First-principles data

Compound & Symmetry & Method & Mean atomic volume [Å³/atom] & experiment \\
\hline
MgMoO4 & P21/c & r2SCAN+U & 16.1 & MgMoO4 (C2/m): volume = 13.23 Å³/atom (293 K, diffraction) \\
LiPd2Si & Fm-3m & r2SCAN & 12.9 & - \\
Li4Zn5In2SnN8 & #111 & HSE06 & 11.6 & - \\
Ti3WC4 & C2/m & PBEsol & 9.9 & - \\
LiTiVN3 & Imm2 & PBEsol & 8.6 & - \\
Ti4B4CN & R-3m & r2SCAN & 9.1 & - \\
lithium disilicate & #14 & r2SCAN & 10.8 & Li2Si2O5 (Ccc2): volume = 11.23 Å³/atom (293 K, diffraction) \\
K6NaGeVO8 & #4 & HSE06 & 18.9 & - \\
Ba3Mo4O12 & Im-3m & r2SCAN+rVV10 & 13.2 & - \\
molybdenum trioxide & #157 & r2SCAN+rVV10 & 15.2 & MoO3 (Pnma): volume = 12.69 Å³/atom (diffraction) \\
WTeSe & C2/m & HSE06+D3 & 21.7 & - \\
TiTeCl3F5 & #8 & r2SCAN+D3 & 18.1 & - \\
LiGaAl2SnAs4 & #160 & r2SCAN & 24.0 & - \\
AlSi2C4P & I-42m & r2SCAN & 10.4 & - \\
Ba4CaTiNb2O12 & #166 & r2SCAN & 14.2 & - \\
MnZr(BO3)2 & #148 & r2SCAN+U & 10.4 & - \\
BaB3N3F2 & P-3 & r2SCAN & 13.2 & - \\
GdMnNi4 & #216 & r2SCAN & 13.7 & - \\
HfZrCl8 & #9 & r2SCAN+rVV10 & 26.2 & - \\
Li2Pd3B & #213 & r2SCAN & 12.9 & volume = 12.83 Å³/atom (diffraction) \\
Y3IrO6 & R-3 & r2SCAN & 13.5 & - \\
Hf2ZrTiN4 & #166 & r2SCAN & 11.2 & - \\
α-PbO2-type SnO2 & Pbcn & r2SCAN & 11.9 & SnO2 (P42/mnm): volume = 11.91 Å³/atom (diffraction) \\
Pd2Pt3Se5 & #215 & r2SCAN & 19.9 & - \\